Calculated properties

formula	symmetry	system	functional	remark	result	observed
InAu2Sb	P4/mmm	+1% uniaxial strain along [100]	r2SCAN	doubtful: the k-mesh, or the interpolation on it, may be too coarse	strain energy 0.334 meV per atom; σ$_{uniaxial}$ (tensile > 0) 0.373 GPa	-
NaInSe$_{2}$ (sodium indium selenide)	I$\bar{4}$2d, No. 122	-	r2SCAN	-	volume 30.4 A^3/atom	NaInSe2 (R-3m): volume = 23.79 Å³/atom (diffraction)
Cr-Mg compound CrMg$_{6}$	Fm$\bar{3}$m, No. 225	-	PET-OMat-S (machine-learned potential)	not the ground state	G$_{Hill}$ 20.39 GPa; Hill-averaged Young's modulus 51.24 GPa; C11 47.38 GPa; C12 28.93 GPa; C44 34.40 GPa; Poisson's ratio (Voigt–Reuss–Hill average) 0.257	-
CaTiH$_{6}$ (calcium titanium hydride)	R$\bar{3}$m, No. 166	-	r²SCAN+D3(BJ)	-	volume 9.3 A^3/atom	-